Computed values

Crystal  Symmetry  System  Method  Remark  Result  measured
Y$_{2}$Sc$_{3}$N$_{5}$  I4/mmm, #139  -  PET-OMAD-S (machine-learned potential)  -  shear modulus (Hill average) 143.2 GPa; Young's modulus (Hill average) 339.3 GPa; elastic constant C11 377.4 GPa; elastic constant C12 83.56 GPa; elastic constant C13 77.70 GPa; elastic constant C33 381.4 GPa  -
Al$_{2}$NP  P3m1, #156  -  DFT-LDA  -  bulk modulus 123 GPa  -
SiSn  P3m1, #156  -  DFT (PBEsol)  -  shear modulus (Hill average) 38.13 GPa; Young's modulus (Hill average) 94.81 GPa; elastic constant C11 119.1 GPa; elastic constant C12 36.90 GPa; elastic constant C13 29.03 GPa  -
NiAs-type PbPt  -  -  MACE-MPA-0 (machine-learned potential)  -  volume 23.0 Å³ per atom  volume 21.49 Å³/atom (diffraction)
Ba$_{2}$AlTaO$_{6}$ (barium aluminum tantalate)  Fm-3m, #225  -  DFT (PBE)  doubtful  hole mass (harmonic mean over directions) 1.174 m_e  -
PbSiGe2  P1  P1 order with 58% unlike pairs  DFT (PBE)  -  energy of formation 0.21 eV per atom  -
Zn$_{3}$CdS$_{4}$  P3m1, #156  (0001) biaxial strain, ε = +3%  mBJ  -  hole mass (harmonic mean over directions) 0.938 m_e  -
Zr2GeSi3  C2  -  DFT (PBEsol)  -  energy of formation -0.66 eV per atom  -